Computed values

At the r2SCAN level, RaSSrTe (R3m) (uniaxially strained by +3% along [0001]) shows a minimum optical phonon frequency ω_min at the Γ point (imaginary modes negative) of 64.04 1/cm, a relative permittivity ε_r (electronic contribution, averaged over directions) of 4.875, a n_∞ (orientational average) of 2.208 and a refractive index difference n_e − n_o of 0.019. According to HSE06, Mg2NiZn (Fm-3m) has a minimum optical phonon frequency ω_min at the Γ point (imaginary modes negative) of 92.97 1/cm. According to optPBE-vdW, BaIn2AgZn (I4mm) has a minimum optical phonon frequency ω_min at the Γ point (imaginary modes negative) of 63.34 1/cm. According to r2SCAN, Pb2CdS2Se (Cm) (+1% biaxial strain in the (001) plane) has a minimum optical phonon frequency ω_min at the Γ point (imaginary modes negative) of 35.94 1/cm, a relative permittivity ε_r (electronic contribution, averaged over directions) of 10.29 and a n_∞ (orientational average) of 3.207. At the PBEsol level, PtSrTa (P4/nmm) shows a minimum optical phonon frequency ω_min at the Γ point (imaginary modes negative) of 75.62 1/cm, an ab-plane electron-phonon resistivity at 300 K of 26.18 μΩ·cm, a phonon-limited electrical resistivity ρ_c at 300 K of 127.0 μΩ·cm, an EPC constant λ of 0.350 and an electronic mean free path ℓ at 300 K of 5.219 nm. At the PET-OMat-S (machine-learned potential) level, CrLiSe2 (R3m) shows a minimum optical phonon frequency ω_min at the Γ point (imaginary modes negative) of 121.3 1/cm. At the GFN1-xTB (tight binding) level, In4AlP4Sb (Imm2) shows a minimum optical phonon frequency ω_min at the Γ point (imaginary modes negative) of -30.99 1/cm. According to r2SCAN, CsCl-type MnNi (uniaxially strained by +3% along [111]) has a minimum optical phonon frequency ω_min at the Γ point (imaginary modes negative) of 233.2 1/cm. According to r2SCAN, C15 Cr2Nb ((001) biaxial strain, ε_∥ = +1.5%, ε_⊥ = 0) has a minimum optical phonon frequency ω_min at the Γ point (imaginary modes negative) of 186.0 1/cm. According to PBEsol, FeMn3Rh2 (P4/mmm) has a minimum optical phonon frequency ω_min at the Γ point (imaginary modes negative) of 125.3 1/cm. According to r2SCAN, BaCoFeP2 (I-4m2) has a minimum optical phonon frequency ω_min at the Γ point (imaginary modes negative) of 99.03 1/cm. At the PBEsol level, InGa5Bi6 (P3m1) (-3% biaxial strain in the (0001) plane, other dimensions held) shows a minimum optical phonon frequency ω_min at the Γ point (imaginary modes negative) of 16.12 1/cm. According to PET-MAD-S 1.6 (machine-learned potential), HfNi2Si2 (I4/mmm) (pressurized to 5 GPa) has a minimum optical phonon frequency ω_min at the Γ point (imaginary modes negative) of 155.5 1/cm. According to HSE06, CrRuTaV (P4mm) has a minimum optical phonon frequency ω_min at the Γ point (imaginary modes negative) of 139.8 1/cm. According to PBEsol, α-quartz SiO2 (P3221) has a minimum optical phonon frequency ω_min at the Γ point (imaginary modes negative) of 119.5 1/cm, an average κ_L at 300 K of 5.184 W/m·K, a κ_lat ⊥ c at 300 K of 4.067 W/m·K, a phonon thermal conductivity along the c-axis at 300 K of 7.416 W/m·K and a Tr(κ_L)/3 at 300 K with zero isotopic mass variance of 5.194 W/m·K. Experimentally, it has a thermal conductivity of 9 W/(m K) (quartz), a thermal conductivity of 6.7 W/(m K) (quartz, single crystal, in the basal plane, 298 K) and a thermal conductivity of 10.5 W/(m K) (along c, at room temperature, by beam-offset frequency-domain thermoreflectance, on a single crystal). At the r2SCAN level, Ge2Sc (Cmcm) shows a minimum optical phonon frequency ω_min at the Γ point (imaginary modes negative) of 86.17 1/cm. At the HSE06 level, PbCd5Se6 (R3) shows a minimum optical phonon frequency ω_min at the Γ point (imaginary modes negative) of 31.05 1/cm. At the PET-OMAD-S (machine-learned potential) level, Hf2Rh3Y (P4/mmm) shows a minimum optical phonon frequency ω_min at the Γ point (imaginary modes negative) of 51.50 1/cm. At the r2SCAN level, Ra2YMoO6 (Fm-3m) (-0.75% biaxial strain in the (001) plane) shows a minimum optical phonon frequency ω_min at the Γ point (imaginary modes negative) of 89.21 1/cm. At the rev-vdW-DF2 level, Mg2SCl2 (R-3m) shows a minimum optical phonon frequency ω_min at the Γ point (imaginary modes negative) of 98.17 1/cm. According to PET-MAD-S 1.6 (machine-learned potential), Pb6SnSe7 (R-3m) has a minimum optical phonon frequency ω_min at the Γ point (imaginary modes negative) of 19.47 1/cm. According to PBEsol, Al3InP3Sb (Pmm2) ((001)-plane biaxial strain: -3%) has a minimum optical phonon frequency ω_min at the Γ point (imaginary modes negative) of 57.02 1/cm. According to PBEsol, CdCs2O4Zr (I-4) has a minimum optical phonon frequency ω_min at the Γ point (imaginary modes negative) of 53.46 1/cm, a relative permittivity ε_r (electronic contribution, averaged over directions) of 3.572, a n_∞ (orientational average) of 1.890 and a refractive index difference n_e − n_o of -0.051. According to PBEsol, AlIn2N5Sc2 (R3m) has a minimum optical phonon frequency ω_min at the Γ point (imaginary modes negative) of 83.83 1/cm. At the PBEsol level, F6HPbTl (P1) shows a minimum optical phonon frequency ω_min at the Γ point (imaginary modes negative) of 21.69 1/cm, a relative permittivity ε_r (electronic contribution, averaged over directions) of 3.220 and a n_∞ (orientational average) of 1.794. According to PBEsol, AlB2-type ScZn2 ((0001)-plane biaxial strain: -3%) has a minimum optical phonon frequency ω_min at the Γ point (imaginary modes negative) of 113.5 1/cm. According to PET-OMAD-S (machine-learned potential), In2Rh (Fm-3m) has a minimum optical phonon frequency ω_min at the Γ point (imaginary modes negative) of 143.3 1/cm. According to PBEsol, CdInLaY (F-43m) has a minimum optical phonon frequency ω_min at the Γ point (imaginary modes negative) of 86.36 1/cm. According to r2SCAN, CuZn5 (R32) has a minimum optical phonon frequency ω_min at the Γ point (imaginary modes negative) of 100.3 1/cm. According to PET-MAD-S 1.6 (machine-learned potential), Ti2MoGe2 (C2/m) has a minimum optical phonon frequency ω_min at the Γ point (imaginary modes negative) of 76.46 1/cm. According to HSE06, Ga6InP7 (R3m) has a minimum optical phonon frequency ω_min at the Γ point (imaginary modes negative) of 42.55 1/cm. At the r2SCAN level, Sn4SiGe5 (R3m) (at 0.5 GPa) shows a minimum optical phonon frequency ω_min at the Γ point (imaginary modes negative) of 31.72 1/cm.